NbSeBr3 (P2/c): theory against experiment

### Volume
| source | value | notes |
|---|---|---|
| expt. | 28.31 Å³/atom | 293 K, diffraction |
| r²SCAN+rVV10 | 28.3 Å³/atom | calculated |
| DFT-r2SCAN | 30.53 Å³/atom | calculated |
| r²SCAN+D4 | 29.06 Å³/atom | calculated |